Simulation summary

Within OFR2, rhombohedral NbV2C2 in #166 is found to have a V/N of 11 A^3/atom.
tetragonal Na2BaSrAs2 in #115 was studied in HISS (remark: without LO-TO splitting), where its highest Γ-point phonon frequency equals 182 1/cm.
monoclinic Pt2Te2SeS in #6 was studied in AM05, where its E_form equals -0.4 eV atom⁻¹.
sphalerite ZnTe ([111] axis strained uniaxially by +1%) was studied in r²SCAN (remark: without LO-TO splitting), where its highest Γ-point phonon frequency equals 175 1/cm. Experimentally, unstrained ZnTe (zinc blende, F-43m) has a highest zone-centre phonon of 177 cm⁻¹ (single crystal, 300 K, off-resonance Raman).